r2SCAN predicts that rhombohedral MgMn4CoNi4 (R-3m) has a net magnetization of 1.9 Bohr magnetons per atom.

r2SCAN predicts that orthorhombic Ru2P (diruthenium phosphide) (Pnma) has a cell volume per atom of 13 Å^3/atom. Experiment gives it a volume of 13.09 Å³/atom (diffraction).

r2SCAN+U predicts that monoclinic Ca2Fe3O8 (C2) has a calculated smallest direct gap of 0.53 eV.

r2SCAN gives monoclinic Li3CrH4O (Cm) a heat of formation of -0.8 eV/atom.

r2SCAN predicts that rhombohedral AlRhO2 (R-3m) has a highest magnetic moment on any atom of 0.29 μ_B, a volume magnetization μ0M of 0.11 T, a magnitude of the spin polarisation P at the Fermi energy of 62 % and a magnetic energy difference ΔE = E_other − EFM (lowest-energy other order) of 0.0 meV per magnetic atom.

r2SCAN+D4 predicts that La2TeI2 (R-3m) has a net magnetization of 0.0 Bohr magnetons per atom.

r2SCANh gives tetragonal ZnAl2SnN4 (I-4) a calculated Eg of 3.0 eV.

r2SCAN+U predicts that cubic KBaMo2O6 (F-43m) has a highest magnetic moment on any atom of 1.51 μ_B, a volume magnetization μ0M of 0.00 T and a magnetic energy difference ΔE = E_other − EFM (lowest-energy other order) of -139 meV per magnetic atom.

HSE06 gives rhombohedral CsAsF6 (cesium hexafluoroarsenate) (R-3m) a calculated Eg of 8.2 eV.

HSE06 gives rhombohedral Mn2TaMoO6 (R3) a net magnetization of 0.7 Bohr magnetons per atom.

r2SCAN predicts that monoclinic Te4O11F2 (C2/c) has a heat of formation of -1.1 eV/atom.

r2SCAN+U gives scheelite strontium tungstate (I41/a) a heat of formation of -2.8 eV/atom. As measured, SrWO4 (I41/a) has a formation enthalpy of -1635 kJ/mol (298 K).

PBEsol+DMFT at 600 K with a fixed double counting gives cubic CoNiP (F-43m) (double counting: fixed, kelvin: 600) a magnetic-ion contribution to the states at the poorer edge of the DMFT gap (0 if there is no gap or a wide band sets it) of 0.0 %.

HSEsol predicts that tetragonal CsNaCdTe2 (I-4m2) has a cell volume per atom of 35 Å^3/atom.

r2SCAN+D4 gives orthorhombic SiH2Cl2 (Cmcm) a net magnetization of 0.0 Bohr magnetons per atom.

r2SCAN+rVV10 gives CsAgWO4 (I-4) a heat of formation of -1.9 eV/atom.